At the revPBE+D3 level, L12 TaRh3 shows a lattice parameter a of 3.839 Å. In experiments on it, a = 3.86 Å (diffraction). At the HSE06 level, Heusler Co2VGa shows a lattice parameter a of 5.835 Å. In experiments on it, a = 5.783 Å (L2_1 cubic full Heusler, 300 K, powder XRD). According to HSEsol, MnPS3 [C2/m] has a lattice parameter a of 6.015 Å, a b of 10.421 Å, a c-axis lattice parameter of 6.998 Å and a lattice angle β of 106.37 degrees. Measurements on it find a = 6.077, b = 10.55, c = 6.805 Å (monoclinic layered, powder XRD, on the paper's own axes). At the revTPSS level, 2-manganese tetraphosphide [P-1] shows a lattice parameter a of 5.075 Å, a b of 5.787 Å, a c-axis lattice parameter of 5.836 Å, an α of 107.56 degrees, a lattice angle β of 115.96 degrees and a lattice angle γ of 93.91 degrees. In the lab, it shows a = 5.861, b = 5.104, c = 5.836 Å (diffraction, on the paper's own axes). At the r2SCANh level, CsCl-type LuIr shows a lattice parameter a of 3.335 Å. In the lab, it shows a = 3.33 Å (CsCl type). According to HSE06, sodium indate [R-3m] has a lattice parameter a of 3.238 Å and a c-axis lattice parameter of 16.391 Å. Experiment gives NaInO2 (R-3m) a = 3.235 Å (rhombohedral delafossite, hexagonal setting). At the r2SCANh level, sodium lutetium sulfide [R-3m] shows a lattice parameter a of 3.886 Å and a c-axis lattice parameter of 19.825 Å. When NaLuS2 (R-3m) is measured, a = 3.891, c = 19.85 Å (300 K, diffraction). According to HSE06, sellaite (magnesium difluoride) has a lattice parameter a of 4.640 Å and a c-axis lattice parameter of 3.055 Å. Experiment gives it a = 4.621, c = 3.05 Å (sellaite, rutile type, 291 K, X-ray diffraction). According to revPBE+D3, inverse spinel copper(II) ferrite [Imma] (remark: D3 may have made this false) has a lattice parameter a of 5.748 Å, a b of 5.776 Å and a c-axis lattice parameter of 8.836 Å. According to rev-vdW-DF2, inverse spinel cobalt ferrite [Imma] has a lattice parameter a of 5.900 Å, a b of 5.807 Å and a c-axis lattice parameter of 8.307 Å. At the SCAN level, paraguanajuatite (bismuth triselenide) shows a lattice parameter a of 4.158 Å and a c-axis lattice parameter of 29.739 Å. As measured, it has a = 4.14, c = 28.6 Å (Sb2Te3 type). At the optB86b-vdW level, caesium metavanadate [Pbcm] shows a lattice parameter a of 5.398 Å, a b of 12.143 Å and a c-axis lattice parameter of 5.797 Å. Measurements on CsVO3 (Pbcm) find a = 5.393, b = 12.249, c = 5.786 Å (diffraction, on the paper's own axes). At the r2SCAN+rVV10 level, ferric oxychloride [Pmmn] shows a lattice parameter a of 3.316 Å, a b of 3.722 Å and a c-axis lattice parameter of 7.849 Å. Measurements on it find a = 3.79 Å (on the paper's own axes). According to LAK, RbY(TeO3)2 [Pnma] has a lattice parameter a of 13.953 Å, a b of 6.080 Å and a c-axis lattice parameter of 8.747 Å. Experiment gives it a = 13.728, b = 6.041, c = 8.632 Å (298 K, diffraction, on the paper's own axes). According to r2SCAN-L, NaCl-type strontium monotelluride has a lattice parameter a of 6.676 Å. In experiments on it, a = 6.66 Å (cF8). According to vdW-DF-cx, Fe2BP3O12 [P63/m] has a lattice parameter a of 8.017 Å and a c-axis lattice parameter of 7.451 Å. Measurements on it find a = 8.035, c = 7.416 Å (hexagonal, single crystal). According to PBEsol, Heusler Ru2MnGe has a lattice parameter a of 5.928 Å. When it is measured, a = 5.985 Å (powder). According to BLYP, tetragonal SrC2 [I4/mmm] has a lattice parameter a of 4.194 Å and a c-axis lattice parameter of 6.846 Å. Experiment gives it a = 4.11, c = 6.68 Å (tetragonal). At the rVV10 level, Bi2Ge3O9 [P63/m] shows a lattice parameter a of 7.037 Å and a c-axis lattice parameter of 10.073 Å. When it is measured, a = 7.006, c = 9.786 Å (diffraction). According to optB88-vdW, HoRh2 [Fd-3m] has a lattice parameter a of 7.502 Å. When it is measured, a = 7.425 Å (diffraction). At the HSEsol level, perovskite strontium metagermanate shows a lattice parameter a of 3.764 Å. At the r2SCAN level, HgSO4 [Pmn21] shows a lattice parameter a of 6.642 Å, a b of 4.792 Å and a c-axis lattice parameter of 4.845 Å. In the lab, it shows a = 6.572, b = 4.778, c = 4.812 Å (diffraction, on the paper's own axes). At the MS2 level, LaCOB [Cm] shows a lattice parameter a of 8.143 Å, a b of 16.025 Å, a c-axis lattice parameter of 3.627 Å and a lattice angle β of 101.48 degrees. Experimentally, Ca4LaO(BO3)3 (Cm) has a = 8.166, b = 16.076, c = 3.631 Å (295 K, powder XRD, on the paper's own axes). At the PBEsol level, Ga4SnSe7 (gallium tin selenide) [Pc] shows a lattice parameter a of 7.565 Å, a b of 6.665 Å, a c-axis lattice parameter of 13.027 Å and a lattice angle β of 106.93 degrees. Experiment gives Ga4SnSe7 (Pc) a = 7.577, b = 6.666, c = 13.023 Å (293 K, X-ray diffraction, on the paper's own axes).